DFT results

compound, space group, case, theory, calculated smallest direct gap [eV], lab value
trigonal PbSrSO₆, P312, -, DFT-LDA, 1.724, -
rhombohedral ordered Ga₀.₂₅Al₀.₇₅N, R3m, -1% biaxial strain in the (0001) plane, GW (G₀W₀@PBE), 4.619, "Ga0.25Al0.75N (alloy, P63mc): band gap = 5.2 eV (film, doped, 295 K, photoluminescence)"